Relaxed structures from a DFT study of P on Ta's site in LiTaO3 (R3c)

They can include metastable forms and reference structures, such as a clean host or a free molecule. Learned potentials proposed many of the starting structures, and made any amorphous part.

A periodic cell (Li38O114PTa37), relaxed in r2SCAN:
190
Lattice="7.706 10.3812 4.6005 12.8434 -1.483 -4.6005 -5.1374 11.8642 -4.6005" pbc="T T T"
Li 7.871 10.375 -8.814
O 8.459 8.853 -7.707
O 8.661 11.904 -7.68
O 6.479 10.586 -7.203
Li 7.743 13.361 -6.885
Li 5.211 8.88 -6.812
Li 10.098 9.055 -6.85
Ta 10.255 5.943 -6.203
Ta 2.564 10.365 -6.166
Ta 10.275 14.821 -6.185
P 7.324 10.489 -5.824
O 8.829 10.315 -5.544
O 12.208 3.01 -5.216
O 9.287 4.615 -5.212
O 6.808 5.733 -5.221
O 11.904 5.744 -5.214
O 4.532 7.487 -5.211
O 9.575 7.492 -5.241
O 1.557 9.049 -5.215
O 11.693 9.123 -5.245
O 6.667 9.213 -5.204
O -0.916 10.163 -5.228
O 4.188 10.18 -5.168
O 1.916 11.912 -5.234
O 12.164 11.924 -5.209
O 4.122 13.503 -5.223
O 9.22 13.499 -5.247
O 6.771 14.597 -5.21
O 11.907 14.627 -5.194
O 9.632 16.365 -5.217
O 11.836 17.949 -5.216
O 6.901 11.812 -5.134
Li 10.126 11.8 -4.745
Li 10.281 2.973 -4.561
Li 2.555 7.405 -4.571
Li 12.835 7.433 -4.585
Li 7.67 7.488 -4.605
Li -0.029 11.872 -4.588
Li 7.706 16.319 -4.572
Li 12.857 16.308 -4.568
Li 5.034 11.884 -4.489
Ta 10.36 0.028 -3.864
Ta 7.722 4.465 -3.875
Ta 12.822 4.457 -3.878
Ta 10.248 8.807 -3.861
Ta -0.022 8.913 -3.862
Ta 12.831 13.344 -3.87
Ta -2.581 13.405 -3.887
Ta 2.546 13.356 -3.882
Ta 7.693 13.377 -3.856
Ta 10.297 17.775 -3.862
Ta 15.446 17.785 -3.88
Ta 5.07 8.909 -3.828
O 5.794 1.545 -2.965
O 3.593 3.137 -2.958
O 8.569 8.715 -2.953
O 10.819 10.441 -3.024
O 8.75 -0.259 -2.869
O 10.955 1.546 -2.903
O 8.72 3.117 -2.924
O 13.849 3.161 -2.915
O 11.188 4.243 -2.911
O 6.074 4.263 -2.942
O 3.198 5.997 -2.931
O 8.368 5.985 -2.911
O 13.471 5.998 -2.919
O 0.988 7.582 -2.912
O 6.131 7.581 -2.94
O 11.221 7.572 -2.905
O -1.657 8.699 -2.912
O 3.446 8.719 -2.896
O 13.72 8.689 -2.935
O 0.626 10.433 -2.899
O 5.752 10.421 -2.872
O 16.062 10.42 -2.9
O 3.561 12.034 -2.92
O 8.679 12.023 -2.936
O 13.859 12.027 -2.899
O -1.577 12.058 -2.914
O 0.905 13.148 -2.914
O 6.044 13.149 -2.901
O 16.363 13.12 -2.883
O 11.2 13.158 -2.895
O -1.868 14.942 -2.933
O 3.215 14.868 -2.936
O 8.354 14.864 -2.91
O 13.496 14.87 -2.911
O 16.429 16.399 -2.938
O 1.003 16.463 -2.944
O 6.149 16.475 -2.93
O 11.283 16.462 -2.908
O 3.496 17.57 -2.933
O 8.63 17.585 -2.919
O 13.768 17.59 -2.905
O 10.935 19.305 -2.894
Li 7.725 1.468 -2.27
Li -0.004 5.929 -2.268
Li 5.126 5.931 -2.273
Li 15.422 5.926 -2.256
Li 12.803 10.379 -2.297
Li 0.001 14.847 -2.261
Li 5.125 14.842 -2.254
Li 15.422 14.803 -2.267
Li 7.712 19.294 -2.263
Li 10.264 5.906 -2.219
Li 2.531 10.411 -2.233
Li 7.683 10.39 -2.249
Li 10.287 14.834 -2.241
Ta 0.039 2.965 -1.576
Ta 5.148 2.972 -1.596
Ta 10.255 2.969 -1.565
Ta 2.545 7.404 -1.564
Ta 7.694 7.42 -1.581
Ta 18.016 7.392 -1.565
Ta 15.418 11.848 -1.568
Ta -0.05 11.892 -1.597
Ta 5.123 11.872 -1.558
Ta 10.256 11.862 -1.611
Ta 2.562 16.299 -1.573
Ta 7.695 16.332 -1.568
Ta 12.876 16.325 -1.585
Ta 5.119 20.753 -1.564
Ta 12.888 7.411 -1.549
O 4.184 1.642 -0.68
O 1.73 2.815 -0.724
O 11.919 11.618 -0.675
O 1.891 17.804 -0.668
O 4.147 19.364 -0.701
O 1.668 20.496 -0.653
O 1.965 0.056 -0.635
O 6.799 2.768 -0.636
O 4.497 4.514 -0.645
O 9.632 4.503 -0.626
O 1.552 6.086 -0.617
O 6.697 6.102 -0.631
O 11.841 6.094 -0.634
O 4.202 7.214 -0.624
O 9.347 7.216 -0.626
O 14.506 7.232 -0.599
O 1.912 8.938 -0.599
O 7.053 8.948 -0.619
O 12.197 8.946 -0.638
O 9.258 10.543 -0.634
O 14.439 10.524 -0.608
O 19.603 10.529 -0.573
O 4.101 10.551 -0.606
O 1.589 11.642 -0.601
O 6.77 11.659 -0.608
O 4.477 13.393 -0.595
O 9.633 13.39 -0.633
O 14.8 13.386 -0.616
O 1.55 14.968 -0.624
O 6.704 14.988 -0.62
O 11.844 15.012 -0.624
O 4.214 16.082 -0.618
O 9.352 16.109 -0.635
O 7.048 17.839 -0.607
O 17.45 8.893 -0.491
O 17.087 11.59 -0.545
Li 2.584 4.467 0.033
Li 7.705 4.455 0.043
Li 10.277 8.906 0.049
Li 2.548 13.338 0.045
Li 7.712 13.344 0.043
Li 12.846 13.346 0.01
Li 5.121 17.768 0.018
Li 5.124 8.896 0.05
Li 15.47 8.902 0.075
Ta 5.13 5.921 0.717
Ta 10.275 5.947 0.729
Ta 2.553 10.377 0.733
Ta 7.704 10.376 0.728
Ta 12.84 10.385 0.714
Ta 5.152 14.824 0.735
Ta 10.281 14.833 0.709
O 3.488 5.741 1.688
O 5.773 7.465 1.662
O 10.941 7.47 1.657
O 3.555 9.08 1.718
O 8.717 9.056 1.669
O 13.877 9.074 1.668
O 6.051 10.174 1.688
O 11.208 10.163 1.668
O 8.351 11.911 1.673
O 6.148 13.499 1.697
O 8.622 14.626 1.658
O 5.794 16.36 1.688
Li 5.166 11.856 2.329
Li 10.297 11.86 2.348
Li 7.706 7.397 2.356

A periodic cell (Li16O48PTa15, charge +2), relaxed in r2SCAN with forces of up to 0.38 eV/Å left:
80
Lattice="5.1374 -8.8982 0 -5.1374 -8.8982 0 -5.1374 -2.9661 -9.201" pbc="T T T"
Li -5.101 -11.899 -9.151
Li -2.577 -16.317 -9.133
Li -7.64 -16.215 -9.132
Ta -5.171 -6.019 -8.561
Ta -5.106 -14.851 -8.5
Ta -7.735 -10.333 -8.492
Ta -2.521 -10.313 -8.49
O -4.257 -19.34 -7.83
O -4.104 -16.136 -7.512
O -6.762 -15.06 -7.526
O -1.63 -14.998 -7.525
O -4.561 -13.29 -7.513
O -6.747 -11.672 -7.48
O -4.138 -10.6 -7.5
O -1.885 -8.863 -7.454
O -7.023 -8.795 -7.539
O -4.104 -7.186 -7.485
O -1.481 -11.768 -7.339
O -4.563 -4.29 -7.292
Li -7.659 -13.37 -6.985
Li -2.78 -13.474 -6.805
Li 0.054 -9.013 -6.85
Li -5.112 -8.866 -6.85
P -0.414 -12.395 -6.44
Ta -2.528 -16.33 -6.187
Ta -5.181 -11.808 -6.214
Ta -2.533 -7.387 -6.162
O 0.421 -11.357 -5.542
O -1.07 -13.29 -5.404
O -3.534 -17.629 -5.2
O -3.222 -14.786 -5.228
O -6.267 -13.101 -5.214
O -3.549 -12.114 -5.214
O -5.766 -10.281 -5.232
O -0.584 -10.306 -5.223
O -3.535 -8.716 -5.218
O -6.032 -7.599 -5.21
O -0.901 -7.606 -5.167
O -3.181 -5.798 -5.222
Li -5.111 -14.789 -4.78
Li -2.585 -10.434 -4.569
Li -5.118 -5.921 -4.566
Li -2.477 -19.124 -4.443
Ta -2.63 -13.358 -3.87
Ta -5.084 -8.876 -3.879
Ta 0.083 -8.831 -3.836
Ta -2.452 -4.597 -3.754
O -1.535 -14.634 -2.956
O 0.925 -13.504 -3.007
O -1.915 -11.815 -2.972
O -1.942 -2.926 -2.957
O -1.596 -18.022 -2.914
O -4.219 -13.525 -2.877
O -4.088 -10.211 -2.933
O 1.062 -10.192 -2.907
O -1.577 -9.105 -2.942
O -4.463 -7.337 -2.933
O -1.503 -5.863 -2.852
O 0.782 -7.348 -2.845
Li -5.12 -11.802 -2.371
Li 0.014 -11.837 -2.356
Li -2.407 -16.32 -2.323
Li -2.566 -7.48 -2.21
Ta 0.045 -14.797 -1.605
Ta -2.511 -10.373 -1.602
Ta 2.609 -10.371 -1.548
Ta 0.099 -6.003 -1.534
O -3.116 -8.806 -0.698
O -3.398 -6.068 -0.744
O -0.991 -16.119 -0.643
O -0.62 -13.281 -0.642
O 1.621 -11.699 -0.599
O -0.876 -10.595 -0.644
O -0.886 -7.27 -0.607
O -0.612 -4.414 -0.59
O -0.863 -1.661 -0.594
O -3.535 -11.619 -0.532
O 2.007 -8.858 -0.547
O 1.712 -6.088 -0.502
Li -4.991 -8.777 -0.047

A periodic cell (Li16O48PTa15, charge -2), relaxed in r2SCAN with forces of up to 0.44 eV/Å left:
80
Lattice="5.1374 -8.8982 0 -5.1374 -8.8982 0 -5.1374 -2.9661 -9.201" pbc="T T T"
Li -5.123 -11.857 -9.153
Li 0.077 -11.871 -8.84
Ta -5.163 -14.823 -8.494
Ta -7.73 -10.351 -8.487
Ta -2.59 -10.36 -8.498
Ta -5.11 -5.927 -8.486
O -4.23 -19.246 -7.742
O -4.363 -4.494 -7.698
O -1.928 -8.838 -7.551
O -4.138 -16.136 -7.531
O -6.784 -15.042 -7.518
O -1.649 -15.025 -7.507
O -4.49 -13.291 -7.539
O -6.722 -11.689 -7.501
O -4.222 -10.592 -7.538
O -7.012 -8.816 -7.543
O -4.131 -7.309 -7.532
O -1.611 -11.652 -7.359
Li -2.568 -13.364 -6.853
Li -5.126 -8.919 -6.898
Li -0.015 -8.901 -6.902
Li -2.797 -4.185 -6.738
Ta -2.573 -16.314 -6.22
Ta -5.184 -11.9 -6.179
Ta -2.591 -7.39 -6.194
P -0.425 -11.751 -6.076
O -3.606 -17.661 -5.279
O -1.097 -13.038 -5.288
O -3.197 -14.782 -5.235
O -6.043 -13.268 -5.208
O -3.546 -12.043 -5.184
O -0.825 -10.431 -5.205
O -5.78 -10.323 -5.231
O -3.591 -8.731 -5.23
O -0.936 -7.675 -5.245
O -6.082 -7.604 -5.206
O -3.226 -5.894 -5.212
O -3.182 -3.137 -5.114
Li -2.576 -19.238 -4.657
Li -0.026 -14.713 -4.616
Li -2.661 -10.363 -4.528
Li -0.029 -5.982 -4.523
Ta -2.587 -13.322 -3.88
Ta -5.152 -8.888 -3.899
Ta -0.001 -8.943 -3.913
Ta -2.596 -4.362 -3.919
O -1.535 -14.651 -2.971
O 0.672 -7.443 -2.959
O -1.487 -5.827 -2.978
O -1.658 -18.01 -2.933
O -4.203 -13.577 -2.926
O 0.9 -13.54 -2.94
O -1.92 -11.817 -2.912
O 1.013 -10.251 -2.941
O -4.135 -10.212 -2.934
O -1.647 -9.121 -2.928
O -4.485 -7.377 -2.928
O -1.844 -2.976 -2.779
Li 0.002 -11.871 -2.297
Li -2.541 -7.387 -2.287
Li 2.568 -7.402 -2.243
Li 0.045 -3.006 -2.221
Ta 0.032 -14.844 -1.595
Ta -2.587 -10.375 -1.579
Ta 2.6 -10.414 -1.589
Ta -0.063 -5.959 -1.622
O -3.574 -11.767 -0.708
O -0.98 -7.304 -0.664
O 1.661 -6.182 -0.66
O -3.414 -6.087 -0.736
O -0.648 -4.448 -0.65
O -0.992 -16.154 -0.634
O -0.64 -13.312 -0.625
O 1.553 -11.699 -0.62
O -0.931 -10.587 -0.618
O 1.962 -8.879 -0.593
O -3.203 -8.848 -0.635
O -0.923 -1.683 -0.592
Li 2.553 -4.493 -0.016
Li -2.544 -4.428 -0.013

A periodic cell (Li16O48PTa15, charge +4), relaxed in HSE06 with forces of up to 0.32 eV/Å left:
80
Lattice="5.1374 -8.8982 0 -5.1374 -8.8982 0 -5.1374 -2.9661 -9.201" pbc="T T T"
Li -2.714 -16.37 -9.155
Li -5.024 -11.919 -9.072
Li -2.485 -7.399 -9.048
Ta -5.131 -14.832 -8.492
Ta -7.548 -10.36 -8.529
Ta -2.566 -10.336 -8.483
Ta -5.296 -6.16 -8.53
O -3.874 -4.771 -8.402
O -4.203 -19.588 -7.509
O -6.737 -15.096 -7.475
O -4.156 -10.649 -7.477
O -1.946 -8.867 -7.464
O -7.044 -8.803 -7.509
O -4.165 -7.288 -7.481
O -4.109 -16.085 -7.446
O -1.627 -14.954 -7.409
O -4.561 -13.334 -7.42
O -6.721 -11.661 -7.442
O -1.525 -11.71 -7.28
Li -7.667 -13.38 -6.966
Li -5.137 -17.744 -6.917
Li -2.688 -13.399 -6.85
Li -5.102 -8.934 -6.786
O 0.891 -11.749 -6.511
Ta -2.595 -7.401 -6.156
Ta -2.527 -16.326 -6.145
Ta -5.154 -11.835 -6.131
P -0.648 -11.679 -6.004
Li -5.114 -14.807 -5.449
O -3.583 -17.66 -5.231
O -3.139 -14.751 -5.18
O -6.224 -13.136 -5.181
O -0.883 -12.944 -5.187
O -0.811 -10.381 -5.233
O -5.742 -10.303 -5.18
O -3.582 -8.68 -5.16
O -0.93 -7.636 -5.204
O -3.204 -5.777 -5.247
O -3.526 -12.095 -5.136
O -6.075 -7.608 -5.144
Li 0.017 -14.751 -4.55
Li -2.709 -10.332 -4.533
Li -2.456 -19.168 -4.428
Ta 0.092 -8.833 -3.898
Ta -2.654 -13.353 -3.797
Ta -5.12 -8.868 -3.821
Ta -2.453 -4.656 -3.749
O 0.998 -10.218 -2.953
O -2.018 -2.953 -3.007
O -1.628 -18.052 -2.884
O -1.55 -14.617 -2.896
O 0.975 -13.595 -2.905
O -4.093 -10.173 -2.859
O -1.59 -9.067 -2.947
O -4.507 -7.354 -2.855
O -4.217 -13.508 -2.78
O -1.971 -11.825 -2.818
O 0.74 -7.413 -2.846
O -1.558 -5.91 -2.78
Li -5.213 -11.754 -2.426
Li -2.434 -16.359 -2.291
Li 0.035 -11.918 -2.326
Li -2.641 -7.48 -2.272
Ta -2.4 -10.246 -1.67
Ta 2.553 -10.416 -1.563
Ta 0.108 -6.019 -1.588
Ta -0.005 -14.834 -1.536
O -3.078 -8.741 -0.701
O -0.94 -1.829 -0.652
O -0.991 -16.171 -0.567
O -0.636 -13.301 -0.587
O 1.562 -11.729 -0.604
O -0.876 -10.549 -0.588
O -0.664 -4.508 -0.596
O 2.013 -8.906 -0.523
O -0.868 -7.273 -0.515
O -3.542 -6.162 -0.486
O 1.694 -6.138 -0.54
O -3.495 -11.523 -0.364
Li -4.997 -8.99 -0.124

A periodic cell (Li16O48PTa15, charge +3, net moment 1 μB), relaxed in HSE06 with forces of up to 0.32 eV/Å left:
80
Lattice="5.1374 -8.8982 0 -5.1374 -8.8982 0 -5.1374 -2.9661 -9.201" pbc="T T T"
Li -7.672 -16.224 -9.154
Li -0.143 -11.899 -9.178
Li -2.688 -16.356 -9.11
Li -5.11 -11.94 -9.124
Ta -5.142 -14.827 -8.475
Ta -7.653 -10.411 -8.492
Ta -2.693 -10.24 -8.548
Ta -5.201 -6.07 -8.532
O -1.817 -11.901 -7.985
O -4.116 -16.094 -7.465
O -6.76 -15.094 -7.491
O -4.54 -13.279 -7.515
O -6.712 -11.685 -7.463
O -4.255 -10.552 -7.513
O -7.137 -8.875 -7.484
O -1.908 -8.916 -7.469
O -4.124 -7.287 -7.509
O -1.606 -15.032 -7.445
O -4.512 -4.418 -7.445
O -4.243 -19.56 -7.297
Li -2.59 -13.347 -6.971
Li -5.16 -17.668 -6.893
Li -7.629 -13.396 -6.853
Li -5.174 -8.912 -6.791
O -0.22 -12.79 -6.387
Ta -5.108 -11.859 -6.169
Ta -2.598 -7.43 -6.162
Ta -2.548 -16.312 -6.141
P 0.527 -11.407 -5.993
O -3.581 -17.6 -5.166
O -3.129 -14.732 -5.179
O -6.125 -13.163 -5.193
O -3.4 -12.121 -5.245
O -0.479 -10.584 -5.202
O -5.708 -10.345 -5.181
O -3.557 -8.725 -5.172
O -6.058 -7.651 -5.195
O -0.935 -7.728 -5.211
O -3.167 -5.848 -5.233
O -3.377 -2.947 -5.225
Li -5.164 -14.883 -4.908
Li -2.52 -10.429 -4.566
Li -5.046 -6.062 -4.463
Li -7.571 -10.281 -4.45
Ta -2.79 -13.336 -3.752
Ta -5.117 -8.913 -3.841
Ta 0.036 -8.859 -3.816
Ta -2.541 -4.468 -3.848
O -1.549 -14.565 -3.005
O 0.92 -13.534 -2.976
O -1.619 -18.038 -2.897
O -1.976 -11.832 -2.914
O -4.124 -10.204 -2.862
O 1.01 -10.193 -2.871
O -1.62 -9.149 -2.917
O 0.633 -7.351 -2.869
O -4.515 -7.339 -2.919
O -1.623 -5.789 -2.865
O -1.954 -2.926 -2.907
O -4.342 -13.477 -2.811
Li -2.481 -16.322 -2.312
Li -0.035 -11.861 -2.291
Li -2.641 -7.475 -2.339
Li -0.079 -2.836 -2.276
Ta -0.014 -14.805 -1.577
Ta 2.556 -10.412 -1.554
Ta -0.089 -5.973 -1.573
Ta -2.578 -10.377 -1.54
O -1.095 -16.058 -0.689
O -0.626 -13.271 -0.623
O 1.569 -11.701 -0.579
O -0.942 -10.591 -0.594
O -3.228 -8.855 -0.561
O 1.929 -8.837 -0.616
O -1.022 -7.292 -0.56
O 1.582 -6.066 -0.64
O -0.917 -1.794 -0.646
O -3.582 -11.657 -0.512
O -3.567 -6.186 -0.533
O -0.731 -4.489 -0.53

A periodic cell (Li16O48PTa15, charge +2), relaxed in HSE06 with forces of up to 0.19 eV/Å left:
80
Lattice="5.1374 -8.8982 0 -5.1374 -8.8982 0 -5.1374 -2.9661 -9.201" pbc="T T T"
Li -5.115 -11.92 -9.151
Li -2.707 -16.355 -9.14
Li -2.534 -7.417 -9.147
Li -0.159 -11.896 -9.03
Ta -5.15 -14.823 -8.478
Ta -7.655 -10.418 -8.497
Ta -2.614 -10.383 -8.499
Ta -5.222 -6.073 -8.538
O -1.684 -11.704 -7.764
O -4.129 -16.111 -7.481
O -6.771 -15.069 -7.504
O -4.519 -13.284 -7.527
O -6.714 -11.7 -7.468
O -4.269 -10.586 -7.518
O -7.15 -8.881 -7.486
O -1.956 -8.829 -7.536
O -4.173 -7.279 -7.49
O -1.629 -15.013 -7.44
O -4.477 -4.455 -7.423
O -4.238 -19.605 -7.29
Li -2.496 -13.234 -7.006
Li -5.212 -17.691 -6.931
Li -5.174 -8.935 -6.821
Li -2.488 -4.52 -6.844
O -0.105 -12.901 -6.288
Ta -5.104 -11.863 -6.186
Ta -2.603 -7.452 -6.201
Ta -2.569 -16.306 -6.144
P 0.534 -11.441 -5.984
O -3.588 -17.603 -5.168
O -3.162 -14.752 -5.162
O -6.119 -13.171 -5.195
O -3.4 -12.133 -5.245
O -0.478 -10.621 -5.197
O -5.707 -10.348 -5.191
O -3.566 -8.735 -5.182
O -0.944 -7.761 -5.236
O -6.07 -7.65 -5.206
O -3.142 -5.848 -5.247
O -3.348 -2.916 -5.211
Li -5.214 -14.904 -4.801
Li -2.514 -10.447 -4.611
Li -5.015 -6.033 -4.519
Li -7.571 -10.28 -4.448
Ta -5.125 -8.909 -3.854
Ta -2.806 -13.343 -3.755
Ta 0.021 -8.876 -3.83
Ta -2.528 -4.467 -3.844
O -1.559 -14.568 -3.011
O 0.912 -13.544 -2.994
O -1.633 -18.04 -2.919
O -1.991 -11.84 -2.911
O -4.143 -10.206 -2.863
O 0.995 -10.212 -2.897
O -1.639 -9.161 -2.926
O -4.508 -7.341 -2.937
O 0.593 -7.344 -2.903
O -1.619 -5.791 -2.877
O -1.951 -2.928 -2.89
O -4.365 -13.472 -2.823
Li -2.627 -7.46 -2.383
Li -2.527 -16.327 -2.266
Li -0.031 -11.874 -2.291
Li -0.103 -2.831 -2.266
Ta -0.027 -14.816 -1.594
Ta -2.595 -10.384 -1.542
Ta 2.527 -10.368 -1.549
Ta -0.046 -5.975 -1.54
O -1.103 -16.076 -0.717
O 1.856 -8.804 -0.71
O 1.578 -6.059 -0.667
O -0.618 -13.275 -0.636
O 1.548 -11.691 -0.593
O -0.959 -10.593 -0.596
O -3.24 -8.869 -0.553
O -1.036 -7.295 -0.56
O -0.961 -1.745 -0.593
O -3.612 -11.67 -0.529
O -3.583 -6.2 -0.533
O -0.757 -4.476 -0.537

A periodic cell (Li16O48PTa15, charge +1, net moment 1 μB), relaxed in HSE06 with forces of up to 0.23 eV/Å left:
80
Lattice="5.1374 -8.8982 0 -5.1374 -8.8982 0 -5.1374 -2.9661 -9.201" pbc="T T T"
Li -2.675 -16.357 -9.164
Li -7.66 -16.328 -9.168
Li -5.132 -11.904 -9.155
Li -0.119 -11.984 -8.908
Ta -5.133 -14.819 -8.474
Ta -2.607 -10.385 -8.503
Ta -5.19 -6.082 -8.538
Ta -7.729 -10.453 -8.447
O -1.674 -11.71 -7.775
O -4.242 -4.524 -7.76
O -4.129 -16.114 -7.476
O -6.767 -15.074 -7.52
O -1.604 -15.033 -7.475
O -4.525 -13.282 -7.522
O -6.718 -11.7 -7.463
O -4.268 -10.584 -7.529
O -7.17 -8.897 -7.477
O -1.945 -8.842 -7.521
O -4.165 -7.317 -7.509
O 0.853 -10.833 -7.239
Li -2.284 -13.203 -6.854
Li -0.076 -8.872 -6.856
Li -5.172 -8.946 -6.834
Li -2.504 -4.514 -6.844
Ta -2.559 -16.303 -6.156
Ta -5.093 -11.858 -6.187
Ta -2.587 -7.437 -6.201
P 0.393 -11.551 -5.889
O -0.4 -12.844 -5.848
O -3.15 -5.828 -5.269
O -3.112 -14.708 -5.205
O -6.117 -13.156 -5.195
O -3.409 -12.089 -5.24
O -0.461 -10.437 -5.208
O -5.709 -10.331 -5.207
O -3.551 -8.722 -5.182
O -0.939 -7.708 -5.229
O -6.05 -7.626 -5.224
O -3.414 -2.936 -5.16
O -3.556 -17.558 -5.144
Li -5.192 -14.88 -4.732
Li -5.071 -5.828 -4.689
Li -2.494 -10.424 -4.62
Li -7.588 -10.293 -4.477
Ta -5.121 -8.881 -3.865
Ta -2.54 -4.448 -3.856
Ta -2.756 -13.326 -3.786
Ta 0.017 -8.885 -3.836
O -1.546 -14.561 -3.012
O 0.933 -13.544 -2.961
O -1.631 -18.028 -2.93
O -4.315 -13.502 -2.863
O -1.949 -11.808 -2.947
O -4.136 -10.193 -2.886
O 0.994 -10.201 -2.894
O -1.635 -9.128 -2.916
O -4.497 -7.342 -2.92
O 0.605 -7.33 -2.914
O -1.613 -5.783 -2.897
O -1.944 -2.919 -2.898
Li -0.011 -11.875 -2.276
Li -2.625 -7.454 -2.329
Li 2.588 -7.422 -2.266
Li -0.079 -2.864 -2.258
Ta -0.026 -14.82 -1.601
Ta -2.587 -10.394 -1.566
Ta 2.549 -10.36 -1.549
Ta -0.061 -6.003 -1.544
O -1.118 -16.064 -0.722
O 1.853 -8.802 -0.716
O 1.572 -6.071 -0.663
O -0.61 -13.271 -0.642
O -3.593 -11.735 -0.638
O 1.555 -11.686 -0.6
O -0.958 -10.591 -0.601
O -3.224 -8.871 -0.572
O -0.734 -4.456 -0.608
O -0.954 -1.749 -0.615
O -1.073 -7.271 -0.538
O -3.605 -6.209 -0.505

A periodic cell (Li16O48PTa15), relaxed in HSE06 with forces of up to 0.19 eV/Å left:
80
Lattice="5.1374 -8.8982 0 -5.1374 -8.8982 0 -5.1374 -2.9661 -9.201" pbc="T T T"
Li -7.672 -16.319 -9.163
Li -5.107 -11.904 -9.16
Li -7.682 -7.389 -9.183
Li -4.95 -2.978 -8.828
Ta -5.145 -14.839 -8.471
Ta -7.713 -10.331 -8.488
Ta -5.104 -5.954 -8.489
Ta -2.458 -10.389 -8.44
O -4.164 -19.253 -7.684
O -4.396 -4.502 -7.737
O -4.109 -16.127 -7.515
O -6.768 -15.076 -7.512
O -1.623 -15.04 -7.499
O -4.514 -13.319 -7.487
O -6.68 -11.645 -7.504
O -4.067 -10.663 -7.454
O -1.893 -8.872 -7.479
O -6.991 -8.81 -7.53
O -4.1 -7.317 -7.534
O -1.228 -11.66 -7.214
Li -5.083 -17.788 -6.893
Li -5.093 -8.919 -6.864
Li -2.771 -4.268 -6.852
Li -2.519 -13.406 -6.801
Ta -2.542 -16.331 -6.208
Ta -5.173 -11.865 -6.189
Ta -2.592 -7.409 -6.187
P -0.382 -11.758 -5.831
O 1.12 -11.936 -5.57
O -3.623 -17.635 -5.256
O -3.145 -14.775 -5.22
O -6.279 -13.129 -5.235
O -1.05 -13.035 -5.218
O -5.781 -10.319 -5.236
O -3.592 -8.707 -5.209
O -6.08 -7.62 -5.182
O -0.952 -7.643 -5.196
O -3.237 -5.857 -5.238
O -3.582 -12.111 -5.146
O -0.797 -10.432 -5.144
Li 2.418 -10.458 -4.782
Li -5.101 -14.851 -4.618
Li -0.021 -14.774 -4.61
Li -2.681 -10.366 -4.492
Ta -5.168 -8.903 -3.867
Ta -0.001 -8.878 -3.861
Ta -2.619 -13.355 -3.834
Ta -2.548 -4.582 -3.829
O 0.896 -13.564 -2.959
O -2.032 -2.931 -3.026
O -1.646 -18.003 -2.887
O -1.562 -14.654 -2.902
O -4.236 -13.602 -2.91
O -1.944 -11.832 -2.909
O -4.13 -10.204 -2.924
O 0.989 -10.194 -2.908
O -1.632 -9.128 -2.914
O -4.508 -7.378 -2.914
O 0.676 -7.385 -2.922
O -1.56 -5.815 -2.91
Li -2.511 -16.328 -2.283
Li -0.006 -11.867 -2.264
Li -0.01 -2.983 -2.258
Li -2.576 -7.485 -2.227
Ta 0.036 -14.846 -1.576
Ta -2.582 -10.404 -1.559
Ta 2.579 -10.417 -1.595
Ta 0.063 -5.984 -1.513
O -3.56 -11.784 -0.697
O -0.92 -7.31 -0.653
O -3.407 -6.104 -0.726
O -0.642 -4.488 -0.654
O -0.93 -1.836 -0.702
O -0.948 -16.163 -0.569
O -0.612 -13.332 -0.607
O 1.547 -11.703 -0.632
O -0.931 -10.618 -0.606
O -3.153 -8.852 -0.623
O 2.059 -8.923 -0.491
O 1.706 -6.223 -0.536

A periodic cell (Li16O48PTa15, charge -1, net moment 1 μB), relaxed in HSE06 with forces of up to 0.23 eV/Å left:
80
Lattice="5.1374 -8.8982 0 -5.1374 -8.8982 0 -5.1374 -2.9661 -9.201" pbc="T T T"
Li 0 -11.857 -8.694
Ta -5.136 -14.825 -8.489
Ta -7.75 -10.365 -8.482
Ta -2.555 -10.427 -8.48
Ta -5.095 -5.89 -8.481
O -4.192 -19.336 -7.63
O -1.694 -11.749 -7.621
O -4.376 -4.484 -7.627
O -4.124 -16.12 -7.515
O -6.76 -15.047 -7.521
O -1.616 -15.034 -7.517
O -4.511 -13.297 -7.525
O -6.711 -11.673 -7.508
O -4.245 -10.574 -7.544
O -1.935 -8.861 -7.521
O -7.032 -8.817 -7.545
O -4.12 -7.283 -7.539
Li -2.497 -13.326 -6.895
Li -0.01 -8.952 -6.9
Li -5.133 -8.895 -6.924
Li -2.613 -4.401 -6.892
Ta -2.535 -16.315 -6.228
Ta -5.143 -11.84 -6.226
Ta -2.58 -7.435 -6.227
P 0.007 -11.858 -5.681
O -3.116 -14.745 -5.251
O -3.568 -17.613 -5.237
O -6.195 -13.126 -5.246
O -3.5 -12.076 -5.233
O -5.761 -10.324 -5.227
O -3.568 -8.725 -5.222
O -0.932 -7.702 -5.248
O -6.058 -7.623 -5.221
O -3.184 -5.881 -5.241
O -0.859 -13.05 -5.145
O -0.591 -10.511 -5.143
O -3.664 -3.114 -5.146
Li -5.132 -14.825 -4.598
Li -2.564 -10.392 -4.58
Li 2.566 -10.368 -4.583
Li -5.115 -5.922 -4.583
Ta -2.606 -13.333 -3.878
Ta -5.136 -8.893 -3.889
Ta 0.036 -8.862 -3.878
Ta -2.555 -4.488 -3.876
O -4.222 -13.55 -2.966
O -1.616 -9.128 -2.952
O 0.654 -7.353 -2.965
O -1.552 -5.775 -2.964
O -1.956 -2.916 -2.957
O -1.631 -18.003 -2.932
O -1.548 -14.625 -2.947
O 0.945 -13.561 -2.925
O -1.937 -11.816 -2.928
O -4.129 -10.201 -2.928
O 1.011 -10.194 -2.921
O -4.497 -7.363 -2.937
Li 0.005 -11.862 -2.268
Li -0.015 -2.964 -2.253
Li -2.548 -7.427 -2.249
Li 2.577 -7.392 -2.247
Ta 0.012 -14.844 -1.585
Ta -2.576 -10.379 -1.588
Ta 2.581 -10.368 -1.586
Ta 0.007 -5.928 -1.553
O -3.563 -11.733 -0.686
O 1.905 -8.827 -0.69
O -0.976 -7.256 -0.672
O -3.455 -6.115 -0.687
O 1.651 -6.113 -0.676
O -0.652 -4.412 -0.675
O -1.013 -16.112 -0.634
O -0.609 -13.299 -0.628
O 1.568 -11.675 -0.623
O -0.933 -10.6 -0.624
O -3.158 -8.845 -0.64
O -0.938 -1.72 -0.636
Li -2.557 -13.372 -0.009
Li -0.016 -8.884 -0.011
Li -2.537 -4.429 -0.007
